Pb3Sn2Si3 (Cm); rSCAN; computed band gap 0.00 eV
BiSb (P2/m); PBEsol; lattice constant a 4.571 Å; lattice constant b 13.27 Å; lattice constant c 6.410 Å; density 8.491 g/cm³; mean distance to the nearest neighbour 2.965 Å; β of the conventional cell 93.52 °; vs experiment: BiSb (R-3m): density 8.392 g/cm³ (284.15 K, specific gravity of Bi-Sb alloy)
Ca2NF (P-3m1); PBEsol; formation energy -2.03 eV/atom
cubic GeSe, under biaxial strain of +3% in the (001) plane, other dimensions fixed; PBEsol; mean distance to the nearest neighbour 2.779 Å; shortest distance from Se to its first shell of neighbours 2.779 Å; longest distance from Se to its first shell of neighbours 2.862 Å
HfPtS4 (P2/m), +1% biaxial strain in the (100) plane; PBE0@PBE; computed smallest direct gap 2.461 eV
AlGa3In2P6 (Cm); PET-OMat-S (machine-learned potential); elastic Debye temperature 373.1 K
ordered Ge0.25Si0.75 (Cm), [100] axis strained uniaxially by +1%; PBEsol; hole mass (harmonic mean over directions) 0.180 m_e; energy relative to the unstrained cell 0.963 meV/atom; uniaxial stress, positive in tension 1.490 GPa
Bi2YO4Cl (P4/mmm), biaxial ε∥ = +2.25%, (110) plane; LDA; volume 16.6 Å³/atom; vs experiment: unstrained Bi2YO4Cl (P4/mmm): volume 16.46 Å³/atom (diffraction)
layered hexagonal ScN; PBEsol; bulk modulus 172 GPa; vs experiment: ScN (Fm-3m): bulk modulus 221 GPa (powder, synchrotron XRD in a diamond anvil cell to 53.9 GPa)
Mo (Im-3m); r2SCAN; density of states within about 0.2 eV of the Fermi level 0.567 states/eV per atom; mean Fermi velocity 8.303 10⁵ m/s
PtCoK2F6 (P4/mmm); PBEsol (remark: doubtful: a missing or small moment may come from starting with too little spin, or none); density of states within about 0.2 eV of the Fermi level 0.714 states/eV per atom; spin polarisation near the Fermi level -74.04 %
CdSnO3 (R32), -3% biaxial strain in the (11-20) plane; PBE0@PBE; computed band gap 2.72 eV; vs experiment: unstrained CdSnO3 (Pnma): band gap 3.0 eV (powder)
ordered MgS0.875Se0.125 (P3m1), [0001] axis strained uniaxially by -0.5%; HSE06@PBE; computed smallest direct gap 3.759 eV
B2 AlCo (Pm-3m), biaxial ε∥ = +0.5%, (110) plane; PBE; density of states within about 0.2 eV of the Fermi level 0.450 states/eV per atom; mean Fermi velocity 3.035 10⁵ m/s; energy relative to the unstrained cell 0.715 meV/atom; mean in-plane stress, positive in tension 1.903 GPa
wurtzite GaN; HSE06; computed band gap 3.24 eV; vs experiment: band gap 3.39 eV (2H, 300 K)
TiCr6Sn6 (Cmmm); PBE; net magnetic moment 0.00 μB/atom
Ga2AlP3 (Imm2), pressure: 8 GPa; PET-OMat-S (machine-learned potential); bulk modulus 110 GPa
ordered MoSe1.25Te0.75 (P3m1); LDA (remark: doubtful: it includes the strain energy of another functional's geometry); formation energy -0.52 eV/atom
alpha-Zn3P2 (P42/nmc), +2% biaxial strain in the (100) plane; PET-OMAD-S+D3(BJ) (machine-learned potential); volume 17.7 Å³/atom; vs experiment: unstrained Zn3P2 (P42/nmc): volume 18.59 Å³/atom (diffraction)
KNaH2S2 (Pm); PBE; hole mass (harmonic mean over directions) 1.044 m_e; shear modulus (Hill average) 5.44 GPa; Young's modulus (Hill average) 13.73 GPa; Poisson's ratio (Hill average) 0.261; longitudinal speed of sound in a polycrystal 3.209 km/s
MgNaAs (P4/nmm); PET-OMAD-S (machine-learned potential); volume 22.8 Å³/atom; vs experiment: volume 23.26 Å³/atom (diffraction)
HfCdBr6 (R3); PET-OMAD-S+D3(BJ) (machine-learned potential); volume 28.4 Å³/atom
Sn2GeS3 (P-3m1); MACE-MPA-0 (machine-learned potential); volume 23.4 Å³/atom
InScN2 (I-42d); r2SCAN; mean electron effective mass 0.46 m_e
In3Cu5O4 (Cm), at 2.5 GPa; r2SCAN; longest distance from Cu to its first shell of neighbours 1.874 Å; change in volume -3.165 %
Ga2O3 (R-3); LDA; formation energy -2.11 eV/atom; vs experiment: Ga2O3 (C2/m): formation enthalpy -1080 kJ/mol, or -2.24 eV/atom (298 K)
Zr2PbSnO6 (Pmm2), +1.5% strain along [010], no Poisson relaxation; HSE06@PBE; computed smallest direct gap 2.682 eV
ordered Hf0.5Zr0.25Ti0.25O2 (P-42m); LDA (remark: doubtful); mean electron effective mass 2.46 m_e
Ge2SiN4 (P2_1/m); PBEsol; hole mass (harmonic mean over directions) 1.458 m_e
Lu4O3S3 (Cm); PBE; lattice constant a 17.08 Å; lattice constant b 3.679 Å; lattice constant c 7.014 Å; density 6.822 g/cm³; mean distance to the nearest neighbour 2.248 Å; β of the conventional cell 111.2 °
GaAlSb2 (R3m), +0.5% biaxial strain in the (0001) plane; PET-MAD-S 1.6 (machine-learned potential); lowest optical phonon at the zone centre (negative if imaginary) 45.34 cm⁻¹
AlGa3In2Sb6 (Cm); PET-MAD-S 1.6 (machine-learned potential); lowest optical phonon at the zone centre (negative if imaginary) 38.76 cm⁻¹